Q: What does PBE give for the point defect Pt_Cu^0 in L1₁-ordered PtCu (32-atom simulation cell)?
A: The N(E) within ~0.4 eV of E_F is 0.592 states/eV per atom.

Q: What does PBEsol give for the point defect Ag_Pt in intermetallic FePt2Ni3 (P4/mmm, tetragonal) (12.5% Ag substitution)?
A: The N(E) within ~0.4 eV of E_F is 1.228 states/eV per atom, the spin polarisation of the electronic states near the Fermi level is -41.57 %, the total spin magnetic moment of the cell is 19.95 μB and the maximum site-projected spin moment is 2.727 μB.

Q: What does PBEsol give for the point defect Ga_Si (site 2 of 2) in Si4Ge3C (R3m, rhombohedral) (+3% (111) epitaxial strain, dopant fraction 1/16) (remark: doubtful)?
A: The N(E) within ~0.4 eV of E_F is 0.191 states/eV per atom.

Q: What does PBE give for intermetallic LuLaPt2Bi2 (R3m, rhombohedral)?
A: The N(E) within ~0.4 eV of E_F is 0.105 states/eV per atom.

Q: What does LAK give for the point defect Nb_Ti (3-fold site) in Ti3AlC2 MAX phase (16.7% Nb substitution)?
A: The N(E) within ~0.4 eV of E_F is 0.317 states/eV per atom.

Q: What does LDA give for calcium indium silicide (CaIn2Si2) (P4mm, tetragonal)?
A: The N(E) within ~0.4 eV of E_F is 0.199 states/eV per atom.

Task: estimate the r2SCAN result for Ge5C3 (Pmm2, orthorhombic).
Answer: N(E) within ~0.4 eV of E_F 0.099 states/eV per atom

Q: What does PBE give for the point defect Va_C^0 (next to 4 Hf and 2 Zr) in ordered Hf0.5Zr0.5C (P4/mmm, tetragonal) (32-atom simulation cell)?
A: The N(E) within ~0.4 eV of E_F is 0.206 states/eV per atom.

Task: estimate the PBE result for intermetallic Fe3CoPt5Ni3 (P2/m, monoclinic).
Answer: N(E) within ~0.4 eV of E_F 0.845 states/eV per atom, spin polarisation of the electronic states near the Fermi level -44.70 % and maximum site-projected spin moment 3.173 μB

Q: What does PBE give for the point defect Va_In^0 in intermetallic Li3In (I4/mmm, tetragonal) (32-atom simulation cell)?
A: The N(E) within ~0.4 eV of E_F is 0.388 states/eV per atom.

Task: estimate the r2SCAN+rVV10 result for the point defect S_V^0 in WVS2Se2 (P3m1, trigonal) (24-atom simulation cell).
Answer: N(E) within ~0.4 eV of E_F 0.248 states/eV per atom, spin polarisation of the electronic states near the Fermi level 14.42 %, total spin magnetic moment of the cell 1.002 μB and maximum site-projected spin moment 0.516 μB

Q: What does PW91 give for the point defect Va_Ti^0 in titanium tungsten nitride (TiWN) (P3m1, trigonal) (27-atom simulation cell) (remark: doubtful: the average over energy may be far from the value at the Fermi level itself, and can even change the other way)?
A: The N(E) within ~0.4 eV of E_F is 0.401 states/eV per atom.

Q: What does PBEsol give for In2AlP2Sb (P-3m1, trigonal)?
A: The N(E) within ~0.4 eV of E_F is 0.368 states/eV per atom.

Q: What does LAK give for MnFePdPt5 (Amm2)?
A: The N(E) within ~0.4 eV of E_F is 0.486 states/eV per atom, the spin polarisation of the electronic states near the Fermi level is -8.54 % and the maximum site-projected spin moment is 4.073 μB.

Task: estimate the PBEsol result for A15 Mo3Ga (Pm-3n).
Answer: N(E) within ~0.4 eV of E_F 0.444 states/eV per atom

Task: estimate the PBEsol result for the point defect Zn_Al (site 1 of 2) in D022 TaAl3 (6.67% Zn substitution).
Answer: N(E) within ~0.4 eV of E_F 0.211 states/eV per atom

Task: estimate the PBE result for tungsten tantalum oxide (WTaO4) (P-42_1m, tetragonal).
Answer: N(E) within ~0.4 eV of E_F 0.381 states/eV per atom

Q: What does PBEsol give for a nanosheet of niobium tungsten telluride (NbWTe4) (remark: doubtful)?
A: The N(E) within ~0.4 eV of E_F is 0.566 states/eV per atom.

Q: What does r2SCAN+rVV10 give for Ta2Pt2S5ClSe2 (P3m1, trigonal) (dopants far apart) (remark: doubtful: the cells may differ in a second way, such as a distortion that only some of them made, so their differences needn't come from the stated change)?
A: The N(E) within ~0.4 eV of E_F is 0.367 states/eV per atom.

Task: estimate the PBE result for Ag6SiSb (Pmm2, orthorhombic).
Answer: N(E) within ~0.4 eV of E_F 0.253 states/eV per atom

Task: estimate the PBEsol result for the point defect N_i^0 in titanium gallium aluminum carbide (Ti4GaAlC2) (P-6m2, hexagonal) (32-atom simulation cell).
Answer: N(E) within ~0.4 eV of E_F 0.433 states/eV per atom

Task: estimate the optB88-vdW result for the point defect Va_S^0 in ZrSSe (P-6m2, hexagonal) (24-atom simulation cell).
Answer: N(E) within ~0.4 eV of E_F 0.264 states/eV per atom

Task: estimate the AM05 result for the point defect Li_Pd (next to 4 Mn, 4 Ni and 4 Pd) in intermetallic MnFePd3Ni3 (Pmmm, orthorhombic) (16.7% Li substitution).
Answer: N(E) within ~0.4 eV of E_F 0.732 states/eV per atom, spin polarisation of the electronic states near the Fermi level -32.85 %, total spin magnetic moment of the cell 18.63 μB and maximum site-projected spin moment 3.706 μB

Q: What does PBE give for intermetallic PtCuAl4 (I422, tetragonal)?
A: The N(E) within ~0.4 eV of E_F is 0.362 states/eV per atom.

Experimentally, NbN (hexagonal epsilon, P63/mmc) has a shear modulus of 201 GPa (ceramic, 300 K, ultrasonic measurements). Experimentally, NbN (ε, hexagonal, P63/mmc) has a Young's modulus of 480 GPa.
Q: What does PBE give for WC-type NbN (P-6m2)?
A: The N(E) within ~0.4 eV of E_F is 0.131 states/eV per atom, the modulus of rigidity (Hill average) is 213.1 GPa, the Hill-averaged Young's modulus is 521.2 GPa, the C11 is 565.5 GPa, the C12 is 204.4 GPa and the C13 is 131.9 GPa.

Q: What does PBEsol give for the point defect Fe_Co (next to 4 Co) in cobalt boride (Co23B6) (Fm-3m, cubic) (1 out of 23)?
A: The N(E) within ~0.4 eV of E_F is 1.068 states/eV per atom, the spin polarisation of the electronic states near the Fermi level is -47.88 %, the total spin magnetic moment of the cell is 27.48 μB and the maximum site-projected spin moment is 2.737 μB.

Task: estimate the PBEsol result for ordered Sn0.4Ge0.6 (Cm, monoclinic).
Answer: N(E) within ~0.4 eV of E_F 0.078 states/eV per atom

Q: What does SCAN give for the point defect Al_Si in cobalt silicide (CoSi2) (I4/mmm, tetragonal) (-1.2% (001) epitaxial strain, dopant fraction 1/16)?
A: The N(E) within ~0.4 eV of E_F is 0.379 states/eV per atom.

Task: estimate the PBEsol result for SnSi2Ge3 (P3m1, trigonal).
Answer: N(E) within ~0.4 eV of E_F 0.087 states/eV per atom

Q: What does r2SCAN give for the point defect B_Si in ordered Sn0.5Si0.125Ge0.375 (P3m1, trigonal) ((0001) biaxial strain ε_∥ = +3% (ordered-cell indexing), 1 of 4 sublattice sites)?
A: The N(E) within ~0.4 eV of E_F is 0.131 states/eV per atom.

Q: What does GFN1-xTB (tight binding) give for NbW2MoS8 (P3m1)?
A: The N(E) within ~0.4 eV of E_F is 0.249 states/eV per atom.

Task: estimate the PBEsol result for the point defect Al_Si (site 4 of 4) in ordered Zr0.5Ti0.5Si2 (Amm2, orthorhombic) (1 out of 20).
Answer: N(E) within ~0.4 eV of E_F 0.266 states/eV per atom